PET-OMAD-S (machine-learned potential) gives CdMg₂PCl₃ (P4/mmm) a volume of 20.9 Å³ per atom. DFT (PBE) gives BiLi₆RbO₆ (R3̄m) (on the lattice of KLi6BiO6) (remark: without LO-TO splitting) a highest zone-center phonon of 553 cm⁻¹. PET-OMat-S (machine-learned potential) predicts that MoGe₂C₃ (P6₃mc) has a lowest optical phonon at the zone centre (negative if imaginary) of 57.61 cm⁻¹. HSE06@PBE gives Ca3SnI8 (P3m1) (-1% biaxial strain in the (0001) plane) a theoretical smallest direct gap of 2.883 eV. MACE-MPA-0 (machine-learned potential) predicts that BiLa (Fm3̄m) has a bulk modulus of 49 GPa. Measurements on BiLa (Fm-3m) find a bulk modulus of 52 GPa (rock salt (B1), powder, high-pressure synchrotron XRD). DFT (PBEsol) gives YScAl2O6 (P-3m1) (+1.2% biaxial strain in the (10-10) plane) a theoretical band gap of 3.80 eV. DFT (PBE) gives Si2GeSn (P3m1) (at 1 GPa) a change in volume of -1.545 %. rigid-ion Morse (force field) gives MgSiO₃ (C2/m) (-3% biaxial strain in the (100) plane) a lowest optical phonon at the zone centre (negative if imaginary) of 126.3 cm⁻¹. DFT (r2SCAN) gives NbK₃O₈ (I4̄2m) (+3.6% biaxial strain in the (100) plane, other dimensions held) a mean distance to the nearest neighbour of 1.855 Å, a shortest distance from Nb to its first shell of neighbours of 2.012 Å and a longest distance from Nb to its first shell of neighbours of 2.065 Å. GFN1-xTB (tight binding) gives zinc-blende SiGe (F-43m) a shear modulus (Hill average) of 38.95 GPa, a Young's modulus (Hill average) of 99.86 GPa, an energy relative to the wurtzite structure of -13.15 meV/atom, a Poisson's ratio (Hill average) of 0.282 and a Vickers hardness (empirical estimate) of 5.881 GPa. PET-OMat-S (machine-learned potential) predicts that Hf₃As₄ (I4̄3d) has a volume of 19.3 Å³ per atom. SCAN gives KNbO3 (Amm2) an energy relative to the Pm-3m structure of -7.40 meV/atom. PBE0@PBE gives AlGa₂As₃ (P3m1) a theoretical smallest direct gap of 1.876 eV. DFT (r2SCAN) gives a nanosheet of ordered MoS₀.₅Se₁.₅ (-1.5% biaxial strain in its plane) (remark: doubtful) an ionization energy of 5.78 eV. DFT (PBE) gives WTiO₅ (I4mm) (at 3 GPa) (remark: doubtful) a lattice constant c of 9.124 Å. DFT (PBE) predicts that Al₆NbTi (C2/m) (+2% biaxial strain in the (100) plane, other dimensions held) has a density of states within about 0.2 eV of the Fermi level of 0.347 states/eV per atom. PET-OMat-S (machine-learned potential) gives NiFeB₂ (Pmc2₁) (-1.6% uniaxial strain along [010]) an energy relative to the unstrained cell of 2.287 meV/atom and a uniaxial stress, positive in tension of -5.795 GPa. DFT (LDA) gives ReSnS₄ (P3m1) a magnetic moment of 0.13 μB per atom. DFT (r2SCAN) predicts that InScYN₃ (P3m1) (+3% biaxial strain in the (0001) plane) has a theoretical band gap of 1.62 eV. DFT (PBEsol) predicts that ordered Cd₀.₇₅Hg₀.₂₅Te (P3m1) (+1% biaxial strain in the (0001) plane, other dimensions held) has an energy relative to the unstrained cell of 1.704 meV/atom and a mean in-plane stress, positive in tension of 0.911 GPa. DFT (PBEsol) gives Ta3AlC2 (P63/mmc) a volume of 13.0 Å³ per atom. In the lab, it shows a volume of 13.32 Å³/atom (293 K, diffraction). DFT (PBEsol) predicts that CsSbP2O8 (P-3) (+1.6% uniaxial strain along [0001]) has a hole mass (harmonic mean over directions) of 2.405 m_e, an energy relative to the unstrained cell of 0.208 meV/atom and a uniaxial stress, positive in tension of 0.510 GPa. PET-MAD-S 1.6 (machine-learned potential) predicts that ZnO (Fm3̄m) (on the lattice of NiO) has a shear modulus (Hill average) of 110.1 GPa, a Young's modulus (Hill average) of 294.7 GPa, an elastic constant C11 of 467.7 GPa, an elastic constant C12 of 221.3 GPa, an elastic constant C44 of 102.2 GPa and a Poisson's ratio (Hill average) of 0.338. In the lab, unstrained ZnO (P63mc) shows a shear modulus of 44.2 GPa, a Young's modulus of 124 GPa (298 K) and a Poisson's ratio of 0.345 (isotropic average of measured elastic constants). B3LYP gives Mg2Cd2ZnHgTe6 (C2) (+1% biaxial strain in the (100) plane) a theoretical smallest direct gap of 1.899 eV. DFT (PBEsol) gives cubic Ag₂O (Pn3̄m) a volume of 17.3 Å³ per atom. When it is measured, the volume is 17.50 Å³/atom (diffraction). r²SCAN+rVV10 gives brucite-type H₂NiO₂ (started as P-3m1) a shear modulus (Hill average) of 47.66 GPa, a Young's modulus (Hill average) of 118.8 GPa, an elastic constant C11 of 195.8 GPa, an elastic constant C12 of 80.66 GPa, an elastic constant C13 of 34.62 GPa and an elastic constant C33 of 86.70 GPa. DFT (PBEsol) gives KNaVF6 (F-43m) (-2% biaxial strain in the (001) plane) a magnetic moment of 0.11 μB per atom. DFT (PBE) gives Nb₂Ti₃N₅ (Immm) (+2% biaxial strain in the (001) plane) a density of states within about 0.2 eV of the Fermi level of 0.478 states/eV per atom. vdW-DF2 predicts that L11 CuNi (remark: doubtful) has a density of states within about 0.2 eV of the Fermi level of 0.916 states/eV per atom and a spin polarisation near the Fermi level of -32.52 %. DFT (PBEsol) gives β-GaN a Poisson's ratio (Hill average) of 0.264, a Vickers hardness (empirical estimate) of 15.88 GPa, a longitudinal speed of sound in a polycrystal of 7.330 km/s, a transverse speed of sound in a polycrystal of 4.151 km/s and an elastic Debye temperature of 610.8 K. Experiment gives it a Knoop hardness of 1830 kgf/mm² (zincblende). Experiment gives GaN (P63mc) a Poisson's ratio of 0.18 (single crystal, 298 K), a longitudinal speed of sound of 7.8 km/s (from the single-crystal elastic constants), a transverse speed of sound of 4.44 km/s (from the single-crystal elastic constants) and a Debye temperature of 600 K (298 K). DFT (PBE) predicts that Co₂Pr₂SiS₈ (Cmc2₁) has a volume of 20.5 Å³ per atom. revPBE+D3(BJ) gives a nanosheet of ordered Mg₀.₅Cd₀.₅Cl₂ (+1.5% biaxial strain in its plane) an electron affinity of 3.41 eV.